First-principles data

Pt3Zn3Sn2 (Pmm2), +1% uniaxial strain along [100] by MACE-MPA-0 (machine-learned potential) → E_strain 0.166 meV per atom, σ (uniaxial, tension positive) 0.321 GPa
monoclinic Ge2Sb4SeTe7 (Cm, no. 8), -0.8% uniaxial strain along [010] by r2SCAN+rVV10 → volume per atom 30.4 Å3/atom
Ba2CuO2Cl (R-3m), -2% biaxial strain in the (0001) plane by DFT-PBE → calculated minimum direct energy gap 2.448 eV
Ag5As (R32), +1.6% biaxial strain in the (0001) plane by AM05 → DOS at the Fermi level 0.207 states/eV per atom
WMoSe4, sheet, +2% biaxial strain in its plane by DFT-PBEsol → hole effective mass mh* harmonically averaged over directions 0.502 mₑ, E_strain 10.87 meV per atom, avg. in-plane σ2D (tension > 0) 2.685 N/m
orthorhombic C5HfTa4 (Immm, no. 71), -0.5% uniaxial strain along [001] by MACE-MPA-0 (machine-learned potential) → volume per atom 11.4 Å3/atom
orthorhombic Al2As2Ga2PSb (Ama2, no. 40) by GFN1-xTB (tight binding) → Hill-averaged shear modulus GH 25.75 GPa, VRH-averaged elastic modulus E 68.14 GPa, highest Γ-point phonon frequency of the simulation cell 374.6 cm^-1, energy relative to the Fmm2 ordering 6.994 meV per atom, Hill-averaged Poisson ratio 0.323, empirically estimated Vickers hardness 3.888 GPa
hexagonal AuNiSn2 (P-6m2, no. 187), -2.4% biaxial strain in the (0001) plane by DFT (LDA) → density of states within about 0.2 eV of the Fermi energy 0.396 states/eV per atom
Li8HfO6 (R-3), -2.4% biaxial strain in the (11-20) plane by PBE0@PBE → calculated bandgap 8.05 eV
tetragonal AuFe2GeSr (P4/nmm, no. 129) by DFT-PBE → E_f -0.09 eV/atom
rhombohedral ordered HgS0.5Se0.5 (R3m, no. 160) by PBE+D3 (remark: doubtful) → Hill-averaged shear modulus GH 7.91 GPa, VRH-averaged elastic modulus E 22.67 GPa, c11 72.35 GPa, c33 82.27 GPa, c44 6.67 GPa, polycrystalline transverse sound velocity 1.016 km s⁻¹
orthorhombic NiPtSi2 (Pmn2_1, no. 31), +1.5% uniaxial strain along [010] by DFT-PBE → volume per atom 14.0 Å3/atom
fluorite-type CoSi2 (Fm-3m) by PET-OMat-S (machine-learned potential) → bulk modulus K 178 GPa [experiment: CoSi2 (Fm-3m): bulk modulus = 158 GPa (298 K, 660 Å film on Si(100), from fitted C11 and C12, Brillouin scattering)]
tetragonal ordered MnSe0.25Te0.75 (P4mm, no. 99), -0.5% biaxial strain in the (001) plane by DFT (LDA) → magnetic moment per atom 0.00 μB/atom
trigonal CNb2 (P-3m1, no. 164), +2.25% shear strain between [11-20] and [0001] by DFT-PBE → mean distance to the closest neighbouring atom 2.192 angstrom, shortest center-to-vertex distance in the Nb coordination polyhedron 2.192 angstrom, first-shell Nb bond distance (max.) 2.197 angstrom
Bi2GeTe4, ultrathin sheet, +2% biaxial strain in its plane by DFT-r2SCAN (remark: doubtful) → electron affinity χ 5.01 eV
Ge3SSeTe (Cm) by DFT-PBE → lowest optical phonon frequency at Γ (imaginary shown as negative) 63.39 cm^-1
trigonal ordered Cd0.5Zn0.5S (P3m1, no. 156), +3% uniaxial strain along [11-20] by GLLB-SC → electron effective mass m* 0.18 mₑ
orthorhombic GeHfTe4 (Cmc2_1, no. 36), +1.5% biaxial strain in the (010) plane by HSE06@PBE → calculated minimum direct energy gap 0.542 eV
triclinic As2GaIn5P4 (P1, no. 1) by DFT-PBEsol → volume per atom 25.3 Å3/atom
tetragonal PbTiO3 (P4mm), +2% biaxial strain in the (110) plane by DFT-PBEsol → volume per atom 13.0 Å3/atom [experiment: unstrained PbTiO3 (P4mm): volume = 12.63 Å³/atom (diffraction)]
LaBiAl2O6 (R32), -1.5% biaxial strain in the (0001) plane by DFT-PBE → unit-cell parameter a 5.331 angstrom, unit cell dimension c 13.24 angstrom, calculated density 7.609 g/cc, mean distance to the closest neighbouring atom 2.011 angstrom, shortest center-to-vertex distance in the Al coordination polyhedron 1.905 angstrom, first-shell Al bond distance (max.) 1.914 angstrom
Fe2P-type BaCl2, -0.5% uniaxial strain along [11-20] by DFT-PBEsol → calculated minimum direct energy gap 4.414 eV
Cs2MoTlF6 (Fm-3m) by DFT-PBE → Hill-averaged shear modulus GH 10.14 GPa, VRH-averaged elastic modulus E 27.44 GPa, c11 59.07 GPa, c12 17.25 GPa, c44 5.95 GPa, highest spin magnetic moment among all atomic sites 1.693 Bohr magnetons
h-NSc (P6_3/mmc, no. 194) by DFT-PBEsol → calculated bandgap 0.33 eV [experiment: NSc (Fm-3m): band gap = 0.9 eV]
tetragonal SbSe3 (P4/mmm, no. 123), +1.8% shear strain between [001] and [100] by DFT-PBEsol → lowest optical phonon frequency at Γ (imaginary shown as negative) 39.38 cm^-1
Janus SSeSn (P3m1, no. 156) by PET-OMat-S+D3(BJ) (machine-learned potential) → bulk modulus K 36 GPa
B19 PdTi by DFT-PBE → density of states within about 0.2 eV of the Fermi energy 1.224 states/eV per atom, mean Fermi speed 2.819 10⁵ m/s
orthorhombic AlGa2P3 (C222, no. 21), -1.5% biaxial strain in the (010) plane by PBE0@PBE → calculated bandgap 2.78 eV
rock-salt InN (Fm-3m) by DFT (LDA) → longitudinal acoustic velocity (polycrystalline average) 6.244 km s⁻¹, polycrystalline transverse sound velocity 3.570 km s⁻¹, Debye temperature from elastic constants 510.2 K [experiment: InN (P63mc): Debye temperature = 660 K (calorimetric, fit over narrow temperature range, heat capacity Debye fit)]
hexagonal Mo2ReTe8Ti (P-6m2, no. 187), at 4 GPa by DFT-r2SCAN → density of states within about 0.4 eV of the Fermi energy 0.385 states/eV per atom
rhombohedral AlInO6Zn3 (R3m, no. 160) by DFT-PBE → calculated bandgap 1.41 eV